{"formula": "MgAgCsTe2", "sg": "I-4m2", "xc": "HSE", "calculated energy gap [eV]": 2.48}
{"formula": "ordered GaP0.75As0.25", "sg": "P-43m", "xc": "r²SCAN", "volume [Å³/atom]": 20.8}
{"formula": "RhLaGe3", "sg": "I4mm", "case": "with the lattice vectors of LaCoGe3", "xc": "r²SCAN", "remark": "without LO-TO splitting", "maximum zone-center phonon frequency (no LO-TO splitting) [cm-1]": 284, "experimental value": "unstrained RhLaGe3 (body-centred tetragonal, non-centrosymmetric, I4mm): highest zone-centre phonon = 267.1 cm⁻¹ (single crystal, 10 K, Raman scattering)"}
{"formula": "BiCsTe2", "sg": "R-3m", "xc": "PET-OMAD-S (machine-learned potential)", "lowest optical phonon frequency at Γ (imaginary shown as negative) [cm-1]": 44.17, "lattice thermal conductivity at 300 K, averaged over x, y and z [W m⁻¹ K⁻¹]": 1.135, "lattice thermal conductivity perpendicular to the c axis at 300 K [W m⁻¹ K⁻¹]": 1.155, "κ_L,c(300 K) [W m⁻¹ K⁻¹]": 1.094, "direction-averaged lattice contribution to the thermal conductivity at 300 K with every element isotopically pure [W m⁻¹ K⁻¹]": 1.137}
{"formula": "In2CuAgNi2", "sg": "P3m1", "case": "-3% biaxial strain parallel to (11-20)", "xc": "GGA-PBEsol", "lowest optical phonon frequency at Γ (imaginary shown as negative) [cm-1]": 64.23}
{"formula": "ZrFe4Au", "sg": "F-43m", "xc": "r²SCAN", "formation energy [eV/atom]": -0.15}
{"formula": "In4P2AsSb", "sg": "P3m1", "xc": "HSE", "lowest optical phonon frequency at Γ (imaginary shown as negative) [cm-1]": 33.53}
{"formula": "ordered Cs0.2Na0.8H", "sg": "C2/m", "xc": "SOGGA", "harmonic average of the effective mass of holes over crystal directions [m0]": 1.228}
{"formula": "Hf2O", "sg": "Pnnm", "xc": "SevenNet-0 (machine-learned potential)", "highest zone-center phonon frequency of the computed cell [cm-1]": 333.7}
{"formula": "Ba2Se2S", "sg": "Cmc2_1", "xc": "GGA-PBEsol", "static relative permittivity": 17.4}
{"formula": "In2Ga2Sb3As", "sg": "C2", "xc": "PET-MAD-S 1.6 (machine-learned potential)", "shear modulus (VRH average) [GPa]": 26.49, "isotropic Young's modulus in the Voigt–Reuss–Hill (VRH) scheme [GPa]": 67.10, "highest zone-center phonon frequency of the computed cell [cm-1]": 231.0, "energy of mixing ΔE_mix (reference states: InGaAs2 and InGaSb2, both in space group I-42d) [meV atom⁻¹]": 12.08, "Poisson's ratio (Voigt–Reuss–Hill average)": 0.267, "Vickers hardness (empirical model) [GPa]": 4.000}
{"formula": "Ta3Fe3Ni3Al2Ga", "sg": "Imm2", "xc": "GGA-PBEsol", "formation energy [eV/atom]": -0.36}
{"formula": "Sb2S2Se", "sg": "R3m", "xc": "rev-vdW-DF2", "K_0 [GPa]": 37}
{"formula": "BaSrAsBr", "sg": "R3m", "xc": "GGA-PBEsol", "shear modulus (VRH average) [GPa]": 13.25, "isotropic Young's modulus in the Voigt–Reuss–Hill (VRH) scheme [GPa]": 34.25, "C11 [GPa]": 50.67, "C12 [GPa]": 19.77, "C13 [GPa]": 13.83}
{"formula": "GaB2P3", "sg": "P3m1", "case": "+1.6% biaxial strain parallel to (0001)", "xc": "r²SCAN", "lattice parameter a [Å]": 3.466, "lattice parameter c [Å]": 8.486, "ρ [g/cm^3]": 3.466, "mean nearest-neighbor separation [Å]": 2.029, "minimum distance from Ga to its nearest neighbors [Å]": 2.232, "first-shell Ga bond distance (max.) [Å]": 2.335}
{"formula": "InGa4Sb5", "sg": "R3m", "case": "+2.4% biaxial strain in the (0001) plane", "xc": "GGA-PBEsol", "remark": "without LO-TO splitting", "maximum zone-center phonon frequency (no LO-TO splitting) [cm-1]": 207}
{"formula": "InHBr", "sg": "Immm", "xc": "DSH", "calculated energy gap [eV]": 2.50}
{"formula": "Si5C2Ge3", "sg": "R3m", "case": "at 2 GPa", "xc": "r²SCAN", "remark": "without LO-TO splitting", "maximum zone-center phonon frequency (no LO-TO splitting) [cm-1]": 753}
{"formula": "Sr2GeS4", "sg": "P2_1/m", "xc": "HSE", "calculated minimum direct band gap [eV]": 3.542}
{"formula": "ZnCdBeS3", "sg": "Cm", "xc": "GGA-PBEsol", "K_0 [GPa]": 77}
{"formula": "ZnMgCd4Se5Te", "sg": "Cm", "case": "-1% biaxial strain parallel to (001)", "xc": "HSE", "first-shell Se bond distance (max.) [Å]": 2.688, "strain perpendicular to the (001) plane [%]": 1.080}
{"formula": "NbPtSi2", "sg": "P4/nmm", "xc": "GGA-PBEsol", "formation energy [eV/atom]": -0.59}
{"formula": "Al4InAs2Sb3", "sg": "Cm", "case": "+1% [010] uniaxial strain", "xc": "PET-OMAD-S+D3(BJ) (machine-learned potential)", "remark": "without LO-TO splitting", "maximum zone-center phonon frequency (no LO-TO splitting) [cm-1]": 349}
{"formula": "Bi3SbSe3Te3", "sg": "R3m", "xc": "r2SCAN+rVV10", "electron effective mass m* [m0]": 0.18}